Simulation summary

Within r2SCAN, Ca2VO4 (Fd-3m) is found to have an a of 9.037 Å, a mass per unit volume of 3.512 g/cm^3, an average nearest-neighbour interatomic distance of 1.971 Å and a Ca–neighbour distance averaged over the 6 closest atoms of 2.338 Å.

Within PBEsol, Cu2La4O (I4/mmm, #139) is found to have an a of 4.915 Å, a c of 14.21 Å, a mass per unit volume of 6.761 g/cm^3 and an average nearest-neighbour interatomic distance of 2.596 Å.

Al2CO (I-42d, #122) was studied in HSE06, where its a equals 4.406 Å, its c equals 9.177 Å, its mass per unit volume equals 3.056 g/cm^3 and its average nearest-neighbour interatomic distance equals 1.922 Å. In experiments on Al2CO (wurtzite, P63mc), the density is 3.09 g/cm³ (X-ray density).

Within r2SCAN+D3(BJ), AlClS (C2/m, #12) is found to have an a of 13.63 Å, a lattice parameter b of 3.644 Å, a c of 6.448 Å, a mass per unit volume of 2.220 g/cm^3, an average nearest-neighbour interatomic distance of 2.155 Å and a β (conventional cell) of 118.0 deg. When AlClS (orthorhombic) is measured, the density is 1.87 g/cm³.

BaO3Sn2 (C2/c, #15) was studied in r2SCAN, where its a equals 5.691 Å, its lattice parameter b equals 10.82 Å, its c equals 8.150 Å, its mass per unit volume equals 5.594 g/cm^3, its average nearest-neighbour interatomic distance equals 2.163 Å and its β (conventional cell) equals 90.76 deg.

AlIrOsTi (F-43m, #216) was studied in r2SCAN, where its a equals 6.081 Å, its mass per unit volume equals 13.51 g/cm^3 and its average nearest-neighbour interatomic distance equals 2.633 Å.

NbO4Y (I4_1/amd, #141) was studied in r2SCAN, where its a equals 7.246 Å, its c equals 6.661 Å, its mass per unit volume equals 4.668 g/cm^3, its average nearest-neighbour interatomic distance equals 1.915 Å, its minimum first-shell coordination distance d_min of O equals 1.843 Å and its d_max from O to its first coordination shell equals 1.843 Å. When NbO4Y (β-fergusonite, C2/c) is measured, the density is 5.57 g/cm³ (calculated from cell).

Within r2SCAN, CrCuSe2 (R3m, #160) is found to have an a of 3.725 Å, a c of 19.07 Å, a mass per unit volume of 5.947 g/cm^3, an average nearest-neighbour interatomic distance of 2.406 Å, a minimum first-shell coordination distance d_min of Cr of 2.514 Å and a d_max from Cr to its first coordination shell of 2.733 Å. When it is measured, a = 3.669, c = 19.4 Å.

Within r2SCAN, In2Ir (C2/m, #12) is found to have an a of 9.597 Å, a lattice parameter b of 3.829 Å, a c of 7.392 Å, a mass per unit volume of 11.54 g/cm^3, an average nearest-neighbour interatomic distance of 2.742 Å and a β (conventional cell) of 116.7 deg.

Within r2SCAN+D3(BJ), AlAtSe (C2/m, #12) is found to have an a of 15.01 Å, a lattice parameter b of 3.960 Å, a c of 7.191 Å, a mass per unit volume of 5.173 g/cm^3, an average nearest-neighbour interatomic distance of 2.488 Å and a Se–neighbour distance averaged over the 3 closest atoms of 2.456 Å.

Within r2SCAN, AlGaNP (P3m1, #156) (P = 1.5 GPa) is found to have an a of 3.498 Å, a c of 5.775 Å, a mass per unit volume of 3.844 g/cm^3, an average nearest-neighbour interatomic distance of 2.026 Å, a minimum first-shell coordination distance d_min of N of 1.876 Å and a d_max from N to its first coordination shell of 2.101 Å.

Within PBEsol, Fe2CuAl3 (P4/mmm) (+1.5% uniaxial strain along [110]) is found to have an a of 2.921 Å, a c of 8.416 Å, a mass per unit volume of 5.925 g/cm^3, an average nearest-neighbour interatomic distance of 2.449 Å, a minimum first-shell coordination distance d_min of Al of 2.412 Å and a d_max from Al to its first coordination shell of 3.046 Å.

BeCd4S5 (I-4) (at 1 GPa) was studied in r2SCAN, where its a equals 8.876 Å, its c equals 5.666 Å, its mass per unit volume equals 4.605 g/cm^3, its average nearest-neighbour interatomic distance equals 2.322 Å, its minimum first-shell coordination distance d_min of Be equals 2.125 Å and its d_max from Be to its first coordination shell equals 2.125 Å.

hexagonal Li3P was studied in PBEsol, where its a equals 4.201 Å and its mass per unit volume equals 1.500 g/cm^3. In experiments on it, a = 4.26, c = 7.58 Å (Na3As type) and the density is 1.43 g/cm³ (Na3As type, 298 K).

Within r2SCAN, C2CrMoTaV (P4mm, #99) (uniaxially strained by -2% along [110]) is found to have an a of 3.075 Å, a c of 7.172 Å, a mass per unit volume of 9.893 g/cm^3, an average nearest-neighbour interatomic distance of 2.027 Å, a minimum first-shell coordination distance d_min of Ta of 2.149 Å and a d_max from Ta to its first coordination shell of 2.199 Å.

Co2YZn (R3m, #160) was studied in PBEsol, where its a equals 3.980 Å, its c equals 14.29 Å, its mass per unit volume equals 6.915 g/cm^3 and its average nearest-neighbour interatomic distance equals 2.478 Å.

Within HSE06, GaNbO4 (C2/m, #12) is found to have an a of 12.48 Å, a lattice parameter b of 3.784 Å, a c of 6.606 Å, a mass per unit volume of 5.068 g/cm^3, an average nearest-neighbour interatomic distance of 1.876 Å and a β (conventional cell) of 107.9 deg. Experiment gives GaNbO4 (C2/m) a = 12.66, b = 3.792, c = 6.615 Å (diffraction, on the paper's own axes).

CdHgSe2 (P4/mmm) was studied in r2SCAN, where its a equals 4.044 Å, its c equals 5.707 Å, its mass per unit volume equals 8.381 g/cm^3 and its average nearest-neighbour interatomic distance equals 2.853 Å.

Ga2Se2Te (R-3m, #166) (+1% (0001) biaxial strain) was studied in r2SCAN+rVV10, where its a equals 3.813 Å, its c equals 28.43 Å, its mass per unit volume equals 5.914 g/cm^3, its average nearest-neighbour interatomic distance equals 2.601 Å, its minimum first-shell coordination distance d_min of Te equals 2.974 Å and its d_max from Te to its first coordination shell equals 2.974 Å.

Within r2SCAN, NaCaLaF6 (P3) (-2% biaxial strain in the (0001) plane) is found to have an a of 5.935 Å, a c of 3.821 Å, a mass per unit volume of 4.502 g/cm^3, an average nearest-neighbour interatomic distance of 2.295 Å, a minimum first-shell coordination distance d_min of Na of 2.264 Å and a d_max from Na to its first coordination shell of 2.302 Å.

MgNbPt2 (P4/mmm, #123) was studied in r2SCAN, where its a equals 2.878 Å, its c equals 7.635 Å, its mass per unit volume equals 13.32 g/cm^3 and its average nearest-neighbour interatomic distance equals 2.776 Å.

BaCuSn3 (I4mm, #107) was studied in r2SCAN, where its a equals 4.944 Å, its c equals 11.02 Å, its mass per unit volume equals 6.870 g/cm^3 and its average nearest-neighbour interatomic distance equals 2.862 Å.

Within HSE06, Ba3O4Pt (I4/mmm, #139) is found to have an a of 6.375 Å, a c of 7.132 Å, a mass per unit volume of 7.688 g/cm^3 and an average nearest-neighbour interatomic distance of 2.301 Å.

Within HSE06, I5In2Tl3 (C2/m, #12) is found to have an a of 16.60 Å, a lattice parameter b of 5.006 Å, a c of 12.26 Å, a mass per unit volume of 5.532 g/cm^3, an average nearest-neighbour interatomic distance of 3.531 Å and a β (conventional cell) of 119.5 deg.

Within HSE06, orthorhombic tridymite (O2Si) (C222_1, #20) (+2% (100) biaxial strain) is found to have an a of 5.092 Å, a lattice parameter b of 9.035 Å, a c of 8.515 Å, a mass per unit volume of 2.038 g/cm^3, an average nearest-neighbour interatomic distance of 1.608 Å and a minimum first-shell coordination distance d_min of Si of 1.606 Å. Measurements on O2Si (C2221) find a = 5.034, b = 8.755, c = 8.212 Å (diffraction, on the paper's own axes). Measurements on unstrained O2Si (α-tridymite, C2221) find a density of 2.26 g/cm³ (natural mineral).

Within PBEsol, Pb3S3SeSn (R3m, #160) is found to have an a of 4.180 Å, a c of 40.97 Å, a mass per unit volume of 7.355 g/cm^3 and an average nearest-neighbour interatomic distance of 2.937 Å.

Within r2SCAN, As3In6NP2 (P3m1, #156) is found to have an a of 4.148 Å, a c of 20.38 Å, a mass per unit volume of 5.413 g/cm^3 and an average nearest-neighbour interatomic distance of 2.490 Å.

AlO4W (Cmmm, #65) was studied in r2SCAN, where its a equals 6.333 Å, its lattice parameter b equals 6.636 Å, its c equals 2.827 Å, its mass per unit volume equals 7.682 g/cm^3, its average nearest-neighbour interatomic distance equals 1.896 Å and its minimum first-shell coordination distance d_min of Al equals 1.894 Å. Experiment gives AlO4W (C2/m) a density of 7.69 g/cm³ (single crystal).

MgO6V2 (C2/m, #12) (-0.8% (010) biaxial strain) was studied in HSE06, where its a equals 9.880 Å, its lattice parameter b equals 3.508 Å, its c equals 6.877 Å, its mass per unit volume equals 3.130 g/cm^3, its average nearest-neighbour interatomic distance equals 1.720 Å and its minimum first-shell coordination distance d_min of V equals 1.610 Å. In experiments on MgO6V2 (monoclinic brannerite-type, C2/m), a = 9.296, b = 3.5, c = 6.741 Å (powder XRD, on the paper's own axes).

Within r2SCAN, CNTi4 (I-4m2, #119) is found to have an a of 4.180 Å, a c of 8.900 Å, a mass per unit volume of 4.646 g/cm^3 and an average nearest-neighbour interatomic distance of 2.073 Å.

Within r2SCAN, BaInMgSr (F-43m, #216) is found to have an a of 8.412 Å, a mass per unit volume of 4.063 g/cm^3 and an average nearest-neighbour interatomic distance of 3.642 Å.

Within r2SCAN, CSi5 (P3m1, #156) (+1.6% (0001) biaxial strain) is found to have an a of 3.655 Å, a c of 8.922 Å, a mass per unit volume of 2.452 g/cm^3, an average nearest-neighbour interatomic distance of 2.144 Å, a minimum first-shell coordination distance d_min of Si of 1.913 Å and a d_max from Si to its first coordination shell of 2.342 Å.